Computed values

compound; symmetry; case; theory; remark; calculated least direct gap [eV]; measured
1T-ZrS2; P-3m1; on the r2SCAN+rVV10 structure; B3LYP; it relaxed far from the starting structure; 2.75; -
perite (PbBiO2Cl); -; -; B3LYP; -; 3.73; optical gap = 2.45 eV (at an unstated temperature, by diffuse reflectance, on a powder)
Cs3Cu2I5; Pnma, no. 62; geometry from r2SCAN plus rVV10 nonlocal correlation; CAM-B3LYP; -; 6.63; band gap = 3.8 eV (single crystal)
SnGeS3; P21/c, no. 14; -; HSE06; -; 2.55; band gap = 2.23 eV
SrMgF4 (strontium magnesium tetrafluoride); P21, no. 4; structure relaxed at the r²SCAN level; HSE06 with spin-orbit coupling; -; 9.09; -
zinc-blende gallium monoarsenide; -; -; B3LYP; -; 1.00; band gap = 1.4 eV (cubic, 298 K)
tetragonal platinous sulfide; -; -; HSE06, corrected for spin-orbit coupling; -; 1.71; band gap = 0.64 eV (thermal gap)
LaCuOTe (lanthanum copper oxytelluride); P4/nmm, no. 129; -; r²SCANh; -; 2.17; band gap = 2.31 eV (P4/nmm, 298 K, bulk)
Cs5P5Se12; P-4, no. 81; -; r2SCAN; -; 1.97; optical gap = 2.17 eV (approximate, absorption edge)
zinc-blende BP; F-43m; on the r2SCAN structure; HSE06; -; 4.34; BP (F-43m): smallest direct gap = 4.25 eV (film, photo- and electroreflectance)
In4Te3 (tetraindium tritelluride); Pnnm, no. 58; geometry from r2SCAN plus rVV10 nonlocal correlation; DD-r²SCANH; -; 0.52; band gap = 0.48 eV
Ba3GeS5; Pnma, no. 62; -; r²SCAN+D4; -; 2.62; band gap = 3.0 eV (orthorhombic, single crystal)
ErBiW2O9; Pnma, no. 62; structure relaxed at the r²SCAN level; G0W0 from PBE; 4f levels left out; 4.71; -
kyawthuite (bismuth antimonate); -; -; PBE0; -; 5.14; -
Sr2AlNbO6 (strontium aluminum niobate); Fm-3m, no. 225; -; PBE+D3; -; 3.06; -
BiMn2O5; Pbam; -; rVV10; -; 0.77; band gap = 1.2 eV (approximate value)